First-principles data

Formula & Space group & System & Theory & Remark & Result & experimental value \\
\hline
tetragonal MgTaRh$_{2}$ & P4/mmm, no. 123 & - & hybrid DFT (HSE06) & - & calculated band gap 0.00 eV & - \\
cubic Ti$_{3}$Cu$_{3}$O & Fd$\bar{3}$m, no. 227 & substitutional Sb on the Cu site (6-fold site), 1 in 12 & DFT (r2SCAN) & - & lattice constant a 11.27 Å; mean distance from the doped site to its 6 nearest neighbours 2.549 Å; change in volume per atom 2.733 % & - \\
Ba2PrSbO6 & R-3 & neutral Ba-on-Pr antisite, 40-atom cell & BEEF-vdW & - & net spin moment of the cell 5.002 μB; largest spin moment on one atom 1.627 μB & - \\
orthorhombic V$_{4}$MoCr$_{3}$ & Pmmm, no. 47 & substitutional Mn on the Cr site (14-fold site), 1 in 12 & DFT (PBEsol) & - & density of states within about 0.4 eV of the Fermi level 0.899 states/eV per atom & - \\
HfZr4NbN6 & P3m1 & - & r²SCAN+D3(BJ) & - & density of states within about 0.4 eV of the Fermi level 0.328 states/eV per atom & - \\
tetragonal RhNi$_{4}$(100) surface & I4/m, no. 87 & 8.4 Å film & hybrid DFT (HSE06) & doubtful: the cells may be in different spin or electronic states, so their differences needn't come from the stated change & net moment 0.96 μB per atom & - \\
orthorhombic TiMo$_{3}$S$_{8}$ & Pmm2, no. 25 & - & r²SCAN+D3(BJ) & - & density of states within about 0.4 eV of the Fermi level 0.274 states/eV per atom & - \\
ZrRuAl & P31m & neutral Zr-on-Al antisite, 27-atom cell, from the pure elements & PET-OMat-S (machine-learned potential) & - & defect formation energy 0.97 eV & - \\
hexagonal Sc$_{4}$C$_{2}$SSe(11$\bar{2}$0) surface & P$\bar{6}$m2, no. 187 & 8.6 Å film & DFT (r2SCAN) & - & electron affinity 3.82 eV & - \\
tetragonal ordered AgCl$_{0.5}$Br$_{0.5}$ & I$\bar{4}$2d, no. 122 & substitutional S on the Cl site, 1 in 8 & DFT (PBEsol) & - & substitution energy 1.16 eV & - \\
monoclinic strontium dioxide (SrO$_{2}$) & C2/c, no. 15 & (010) face, 7.6 Å film & hybrid DFT (HSE06) & - & ionization potential 4.56 eV & - \\
tetragonal Y$_{2}$Au$_{2}$In & P4/mbm, no. 127 & neutral native Y interstitial, 30-atom cell & DFT (r2SCAN) & - & density of states within about 0.4 eV of the Fermi level 0.514 states/eV per atom & - \\
hcp Li & P63/mmc & - & DFT (r2SCAN) & - & density of states within about 0.4 eV of the Fermi level 0.447 states/eV per atom & - \\
ZrTa3Ir4Si4 & Pm & - & DFT (r2SCAN) & - & lattice constant a 6.437 Å; lattice constant b 3.824 Å; lattice constant c 7.304 Å & - \\
monoclinic NaCu$_{3}$ZrTeSeS$_{2}$ & Cm, no. 8 & - & hybrid DFT (HSE06) & - & calculated band gap 2.43 eV & - \\
cubic Rh$_{3}$Ga(111) surface & Pm$\bar{3}$m, no. 221 & 6.6 Å film & DFT-LDA & - & density of states within about 0.2 eV of the Fermi level 1.196 states/eV per atom & - \\
tetragonal RbKCd$_{2}$As$_{2}$ & P4mm, no. 99 & neutral native Cd interstitial, 24-atom cell & LC-ωPBE & - & calculated widest gap near the Fermi level 3.830 eV; calculated gap between filled and empty levels 3.830 eV & - \\
orthorhombic Cd$_{3}$Zn$_{2}$SeTe$_{4}$ & Imm2, no. 44 & - & WC & - & hole mass (harmonic mean over directions) 0.153 m_e & - \\
orthorhombic Mg$_{2}$Rh$_{3}$Si(010) surface & Cmmm, no. 65 & 19.0 Å film & optB88-vdW & - & density of states within about 0.2 eV of the Fermi level 0.334 states/eV per atom & - \\
CsRbNaYCl6 & F-43m & - & DFT-LDA & - & elastic Debye temperature 227.5 K & - \\
Mg4Ag8Ga4OF27 & Pm & - & r²SCAN+rVV10 & - & largest spin moment on one atom 0.338 μB & - \\
Zr4GeSi & P4/mcc & - & r²SCAN+SOC & doubtful: it includes the strain energy of another functional's geometry & energy of formation -0.83 eV per atom & - \\
orthorhombic ScTeI & Pmmn, no. 59 & two-dimensional (2D) nanosheet, 1 layer & HSE06+D3 & - & calculated smallest direct gap 1.601 eV; hole mass (harmonic mean over directions) 0.258 m_e & - \\
CaMnGe2O7 & C2 & - & HSEsol & - & calculated widest gap near the Fermi level 2.737 eV; calculated gap between filled and empty levels 2.737 eV; largest spin moment on one atom 2.730 μB & - \\
hexagonal NbWCo$_{6}$ & P$\bar{6}$m2, no. 187 & neutral vacant Co site (site 2 of 2), 24-atom cell & DFT (r2SCAN) & - & density of states within about 0.4 eV of the Fermi level 0.682 states/eV per atom; spin polarisation near the Fermi level -23.32 %; largest spin moment on one atom 0.768 μB & - \\
orthorhombic Ca$_{2}$AsH & Cmcm, no. 63 & substitutional Pb on the Ca site (12-fold site), 1 in 16 & DFT (r2SCAN) & - & calculated widest gap near the Fermi level 1.565 eV; calculated gap between filled and empty levels 1.565 eV & - \\
Fe3Co3Pt2Ni2 & P4mm & (110) surface, 3.9 Å film & hybrid DFT (HSE06) & - & calculated band gap 0.00 eV & - \\
monoclinic germanium oxide (GeO$_{2}$) & Cc, no. 9 & (010) face, 13.4 Å film & DFT-LDA & doubtful: the cells may differ in a second way, such as a distortion that only some of them made, so their differences needn't come from the stated change & ionization potential 7.70 eV & - \\
hexagonal MoVS$_{2}$Se$_{2}$ & P$\bar{6}$m2, no. 187 & neutral Mo on the Se site, 24-atom cell & PBEsol+DMFT & - & largest lasting moment of a d shell in the paramagnet 2.042 μB; largest instantaneous moment of a d shell 2.593 μB & - \\
SrLa$_{4}$Ag$_{5}$ & - & film, in (110) orientation,, about 8 Å thick & optB88-vdW & - & work function 2.40 eV & - \\
monoclinic YHf$_{5}$N$_{6}$(010) surface & C2/m, no. 12 & 9.6 Å film & hybrid DFT (HSE06) & doubtful: it includes the strain energy of another functional's geometry & surface energy 3.18 J/m² & - \\
CuGaSe2 & I-42m & - & PET-MAD-S 1.6 (machine-learned potential) & - & volume 23.9 Å³ per atom & CuGaSe2 (I-42d): volume 21.76 Å³/atom (293 K, diffraction) \\